DFT results

cubic Rb$_2$PtI$_6$
functional: PBE0@PBE
calculated min. direct gap: 1.838 eV
lab value: band gap 1.33 eV (powder)

wurtzite CdTe
functional: r2SCAN
lowest zone-centre optic mode frequency (negative when imaginary): 28.33 1/cm